Simulation summary

Crystal & Space group & Case & Method & Volume [Å³ per atom] & observed \\
\hline
AgAu2Sn & Pmm2 & - & PBEsol & 18 & - \\
hexagonal La2O2S & P-3m1 & +1.2% biaxial strain in the (11-20) plane & PBEsol & 19 & unstrained La2O2S (P-3m1): volume = 19.70 Å³/atom (diffraction) \\
Au (gold) & Im-3m & - & PBE & 18 & Au (Fm-3m): volume = 16.96 Å³/atom (diffraction) \\
GdAu2Al & Pnma & - & PBE+U & 20 & - \\
AlN & P-6m2 & - & LDA & 9 & AlN (P63mc): volume = 10.43 Å³/atom (diffraction) \\
ZrSi2O6 & C2 & - & PBE & 16 & - \\
MoWO5 & I4mm & - & LDA & 17 & - \\
Sn4S3Se & Cmmm & - & PET-OMat-S (machine-learned potential) & 26 & - \\
RbLi2FeO3 & Cmcm & - & PBE+U & 13 & - \\
SnSi9 & Cm & - & PBE & 22 & - \\
Ta4WTiC6 & C2/m & +2.4% biaxial strain in the (100) plane & PBE & 11 & - \\
Bi5Sb3S12 & Pm & - & r2SCAN & 26 & - \\